[HSE06+D3] C40 TaSi2 in P6422: formation energy = -0.69 eV/atom; vs measured: formation enthalpy = -28 kcal/mol (298 K)
[MS2] Pd2Si (dipalladium silicide) in P-62m, no. 189: formation energy = -0.65 eV/atom; vs measured: formation enthalpy = -240 kJ/mol, or -0.828 eV/atom (298 K)
[HSE06+D3] LiInS2 (lithium indium disulfide) in Pna21, no. 33: formation energy = -1.10 eV/atom
[r²SCAN] chalcopyrite CuInSe2 in I-42d: isotropic shear modulus = 23.6 GPa, isotropic Young's modulus = 62.7 GPa, elastic constant C11 = 80.9 GPa, elastic constant C12 = 53.2 GPa, elastic constant C33 = 80.0 GPa, elastic constant C44 = 33.5 GPa; vs measured: shear modulus = 21.81 GPa (polycrystal, 295 K, from pulse-echo speeds of sound), Young's modulus = 58.94 GPa (polycrystal, 295 K, from pulse-echo speeds of sound)
[QSGW] Si (elemental silicon), structure relaxed at the r²SCAN level: calculated least direct gap = 3.59 eV; vs measured: smallest direct gap = 3.4 eV (298 K, at Γ)
[optB88-vdW] demicheleite-(Br) (bismuth thiobromide): lattice constant a = 8.286 Å, lattice constant b = 4.092 Å, lattice constant c = 9.905 Å; vs measured: a = 8.02, b = 4.01, c = 9.7 Å (diffraction, on the paper's own axes)
[vdW-DF-cx] zincochromite (zinc chromite) (remark: in its own antiferromagnetic order): net magnetic moment = 0.00 μB/atom
[GGA-PBEsol] Ba3 O13 V4 in C2/c, no. 15: static dielectric constant = 10.4; vs measured: static permittivity = 9.6 (polycrystal, microwave dielectric measurement)
[vdW-DF2] Bi2ZnB2O7 (bismuth zinc oxyborate) in Pba2, no. 32: formation energy = -1.99 eV/atom
[r2SCAN+D4] Ce1 Cu2 Si2 in I4/mmm, no. 139 (remark: in its own antiferromagnetic order): net magnetic moment = 0.00 μB/atom
[vdW-DF-cx] matlockite-type bismuthyl iodide: formation energy = -1.04 eV/atom
[rev-vdW-DF2] Ag2 Lu1 in I4/mmm, no. 139: lattice constant a = 3.639 Å, lattice constant c = 9.085 Å; vs measured: a = 3.628, c = 9.113 Å (MoSi2 type)
[G₀W₀@r2SCAN] Cd1 Cs1 Dy1 Se3 in Cmcm, no. 63, cell and ions relaxed in r2SCAN+rVV10 (remark: 4f levels left out): calculated least direct gap = 3.71 eV; vs measured: band gap = 2.51 eV (single crystal, (001) face)
[HSE06] defect pyrochlore silver metaantimonate: volume = 13.6 Å³/atom; vs measured: volume = 13.44 Å³/atom (298 K, diffraction)
[GGA-PBEsol] spinel ZnSc2S4: formation energy = -1.64 eV/atom
[optB86b-vdW] red bronze KMo3O9: lattice constant a = 14.334 Å, lattice constant b = 7.701 Å, lattice constant c = 6.393 Å, cell angle β = 92.44 degrees
[r²SCAN] orthorhombic silicon(IV) selenide: lattice constant a = 6.237 Å, lattice constant b = 10.008 Å, lattice constant c = 5.878 Å; vs measured: a = 5.76, b = 6.03, c = 9.76 Å (diffraction, on the paper's own axes)
[vdW-DF2] L21 Mn2VGa: spin moment of Mn = 1.42 μB, spin moment of V = 0.80 μB; vs measured: ordered moment = 1.28 μB (for Mn, with roughly 8% anti-site disorder, at 6 K, by neutron diffraction), ordered moment = 0.71 μB (for V, 295 K, neutron diffraction at room temperature)
[BLYP] CsCl-type TlBr in Pm-3m: volume = 36.8 Å³/atom; vs measured: volume = 31.52 Å³/atom (diffraction)
[optB86b-vdW] α-titanium aluminium carbide 312: isotropic shear modulus = 131 GPa, isotropic Young's modulus = 309 GPa, isotropic Poisson's ratio = 0.184, elastic constant C11 = 363 GPa, elastic constant C12 = 78.4 GPa, elastic constant C13 = 73.1 GPa; vs measured: shear modulus = 124 GPa, Young's modulus = 297 GPa, Poisson's ratio = 0.2
[r2SCANh] La2Ti2O7 in P21: volume = 12.7 Å³/atom; vs measured: volume = 12.65 Å³/atom (diffraction)
[vdW-DF-cx] MnIrSn in F-43m: spin moment of Mn = 3.44 μB
[BLYP] AgGaTe2 in I-42d (remark: without LO-TO splitting): highest zone-center phonon frequency = 174 cm-1
[r2SCAN+D4] L12 YbIn3: formation energy = -0.50 eV/atom